According to optB88-vdW, Gd₄GaSbS₉ in Aea2 has a cell parameter a of 13.637 Å, a lattice constant b of 13.970 Å and a lattice parameter c of 14.183 Å. In the lab, Gd4GaSbS9 (Aea2) shows a = 13.573, b = 13.896, c = 14.098 Å (293 K, diffraction, on the paper's own axes).